According to mBJ, Zr2SrBaO6 (space group Imm2) (remark: doubtful) has a harmonic average of the effective mass of holes over crystal directions of 2.748 m₀. At the GGA-PBEsol level, FeCo (space group Pm-3m) (+1% [111] uniaxial strain) shows a density of states N(E) averaged over approximately E_F ± 0.2 eV of 0.751 states/eV per atom, a spin polarisation near the Fermi level of -64.11 %, a highest spin moment of any atom of 2.693 μB, an E_strained − E_unstrained of 1.092 meV per atom and a σ_uniaxial (tensile > 0) of 3.355 GPa. Experimentally, unstrained FeCo (Pm-3m) has an ordered moment of 2.8 μB (for Fe, ordered alloy, approximate, neutron diffraction and magnetization). At the GFN1-xTB (tight binding) level, rock-salt titanium(III) nitride (under biaxial strain of -1% in the (110) plane) shows a volume per atom of 9.1 Å3/atom. Measurements on unstrained TiN (Fm-3m) find a volume of 9.51 Å³/atom (diffraction). At the MACE-MPA-0+D3(BJ) (machine-learned potential) level, Cs2Zn3N2Te (space group P6/mmm) shows a volume per atom of 28.9 Å3/atom. At the PBE+rVV10L level, zinc aluminum sulfide (ZnAl2S4) (space group Fd-3m) (+1.6% [110] uniaxial strain) shows a harmonic average of the effective mass of holes over crystal directions of 0.626 m₀. According to PET-MAD-S 1.6 (machine-learned potential), AgGeF6 (space group P-1) has a B_0 of 28 GPa. At the LAK level, Hf3SiO8 (space group Immm) shows a conduction-band effective mass of 0.88 m₀. At the GGA-PBEsol level, GaAl2N3 (space group P3m1) (+1% biaxial strain in the (11-20) plane) shows a length of lattice vector a of 3.144 angstrom, a length of lattice vector c of 7.727 angstrom, a ρ of 4.193 g/cm³, an average nearest-neighbor distance ⟨d_NN⟩ of 1.911 angstrom, a minimum distance from N to its nearest neighbors of 1.901 angstrom and a longest N bond length in the first coordination shell of 1.969 angstrom. According to GGA-PBEsol, Zn3SeTe2 (space group I-4m2) has a conduction-band effective mass of 0.08 m₀. According to GGA-PBEsol, Bi2In2Pd3Co3 (space group Pmm2) has a density of states N(E) averaged over approximately E_F ± 0.2 eV of 0.752 states/eV per atom, a spin polarisation near the Fermi level of -26.94 % and a highest spin moment of any atom of 1.325 μB. According to DFT-LDA, PbSnO2 (space group Cm) has a volume per atom of 17.3 Å3/atom. At the DFT-LDA level, AlPS4 (space group P-42c) (+3% biaxial strain in the (001) plane) shows a wavenumber of the lowest-lying optical phonon at the Brillouin zone centre (negative if imaginary) of 76.62 cm^-1. At the GLLB-SC level, HfTiS2Se2 (space group C2) shows a harmonic average of the effective mass of holes over crystal directions of 1.085 m₀. At the GGA-PBEsol level, normal spinel magnesium orthostannate (remark: without LO-TO splitting) shows a highest optical phonon frequency at Γ of 700 cm^-1. At the GGA-PBE level, SeMoO6 (space group P4/mmm) (lattice fixed to that of WMoO6) shows an average nearest-neighbor distance ⟨d_NN⟩ of 1.909 angstrom and an average of the 6 shortest interatomic distances from the Se site of 1.911 angstrom. At the GGA-PBEsol level, AgSeVO5 (space group Pbcm) (under biaxial strain of -1.5% in the (100) plane) shows a length of lattice vector a of 4.072 angstrom, a b of 20.06 angstrom, a length of lattice vector c of 5.177 angstrom, a ρ of 4.992 g/cm³, an average nearest-neighbor distance ⟨d_NN⟩ of 1.773 angstrom and a minimum distance from V to its nearest neighbors of 1.616 angstrom. At the r2SCAN+D3(BJ) level, lithium aluminium oxide (LiAlO2) (space group I4/mmm) (P = 8 GPa) shows a ρ of 2.787 g/cm³, an average nearest-neighbor distance ⟨d_NN⟩ of 1.792 angstrom and an average of the 4 shortest interatomic distances from the Li site of 1.792 angstrom. Experimentally, LiAlO2 (γ, P41212) at ambient pressure has a density of 2.61 g/cm³ (theoretical (X-ray) density, from crystallographic data). At the GGA-PBEsol level, Mo2W2ZrHf (space group Imm2) (under biaxial strain of +2.25% in the (001) plane) shows a volume per atom of 18.2 Å3/atom. According to DFT-LDA, GeSi11 (space group Cm) (under biaxial strain of -0.8% in the (001) plane) has an E_strained − E_unstrained of 1.552 meV per atom and a mean in-plane stress σ_∥ (positive = tensile) of -1.590 GPa. According to GGA-PBEsol, VLiCs2S4 (space group Fddd) has a conduction-band effective mass of 1.51 m₀. According to GGA-PBEsol, Hf2CN (space group R-3m) (under biaxial strain of +0.5% in the (0001) plane) has a lattice strain Δd/d_0 of the (0001) planes of -0.317 %. At the MACE-MPA-0 (machine-learned potential) level, MgZnO2 (space group P-6m2) shows an elastic stiffness constant C44 of 82.28 GPa, a ν_VRH of 0.348, a longitudinal sound velocity v_l (polycrystalline) of 6.818 km/s, a transverse sound velocity v_t of the polycrystalline aggregate of 3.288 km/s and a Debye temperature from elastic constants of 486.9 K. According to DFT-LDA, WSnO5 (space group I4mm) has a theoretical minimum direct band gap of 1.955 eV. At the PET-MAD-S 1.6 (machine-learned potential) level, NaLiNb2O6 (space group R3) (+3.6% biaxial strain in the (0001) plane) shows a volume per atom of 12.0 Å3/atom. According to rev-vdW-DF2, HgSnSe2 (space group P-6m2) (remark: doubtful: it includes the strain energy of another functional's geometry) has a formation energy of -0.08 eV/atom. At the GLLB-SC level, W2Se3Te (space group P-3m1) (24% unlike-species pairs, P-3m1 ordering) (remark: doubtful) shows a conduction-band effective mass of 0.52 m₀. At the GGA-PBEsol level, CuKH3 (space group I4/mcm) (-1.2% [110] uniaxial strain) shows a volume per atom of 11.1 Å3/atom. At the rev-vdW-DF2 level, Re2SeTe3 (space group P3m1) shows a volume per atom of 24.5 Å3/atom. According to r2SCAN meta-GGA, TaPb2ScO6 (space group Amm2) (under biaxial strain of -2% in the (001) plane) has a volume per atom of 13.5 Å3/atom. According to GFN1-xTB (tight binding), CuAu-type InGaP2 (under biaxial strain of +0.8% in the (001) plane) has an E_strained − E_unstrained of 0.904 meV per atom and a mean in-plane stress σ_∥ (positive = tensile) of 0.738 GPa. At the GGA-PBE level, LuInGa2O6 (space group P-3m1) (-3% biaxial strain in the (0001) plane, other dimensions held) shows a theoretical minimum direct band gap of 1.977 eV. At the GGA-PBEsol level, a sheet of SnZrS4 shows an ionization potential of 6.51 eV.